Computed values

## As2Fe2K (I4/mmm), uniaxial strain ∥ [100]: +0.5%
DFT (PBEsol) results
near-Fermi-level density of states (DOS, window half-width ≈ 0.2 eV): 0.853 states/eV per atom
DOS spin polarization near E_F: -65.23 %
maximum site-projected spin moment: 0.801 μ_B
E_strained − E_unstrained: 0.077 meV per atom
axial stress under uniaxial loading (tensile positive): 0.238 GPa

## GeO4PbSr (P212121)
DFT (PBE) results
lattice constant a: 6.090 Å
cell length b: 7.421 Å
cell parameter along the c axis: 10.10 Å
crystallographic density D_x: 6.282 g/cm^3
mean nearest-neighbour distance: 1.954 Å
minimum first-shell distance around O: 1.764 Å

## Al2BiLaO6 (I-42m), under an applied pressure of 1.5 GPa
HSEsol results
calculated min. direct gap: 3.765 eV

## Cu2InS4Sc (I-4), -0.75% isotropic strain within the (100) plane
DFT (PBEsol) results
cell volume per atom: 21 Å^3/atom

## Cs2GeI6Sn (P4/m)
DFT (PBEsol) results
cell volume per atom: 43 Å^3/atom

## Fe2MnNi6Pd3 (Pm), +1.5% [001] uniaxial strain, lateral dimensions fixed
DFT (PBEsol) results
net spin moment: 1.2 μB/atom

## dithallium oxide (Tl2O), atomically thin sheet, +1.5% equibiaxial in-plane strain
HSE06@PBE results
calculated band gap: 1.6 eV

## carborundum (SiC) (C2)
r2SCAN meta-GGA results
cell volume per atom: 11 Å^3/atom
experiment: SiC (R3m): volume = 10.33 Å³/atom (diffraction)

## Ge7Si5 (R3)
DFT (PBEsol) results
calculated band gap: 0.2 eV

## ε-tungsten hemicarbide
LAK results
near-Fermi-level density of states (DOS, window half-width ≈ 0.2 eV): 0.550 states/eV per atom

## HfSi4TaTi2 (Pmmm)
PET-MAD-S 1.6 (machine-learned potential) results
cell volume per atom: 16 Å^3/atom

## RuSi (Fm-3m)
DFT (PBE) results
remark: doubtful: it includes the strain energy of another functional's geometry
energy relative to the P213 phase: 638.3 meV per atom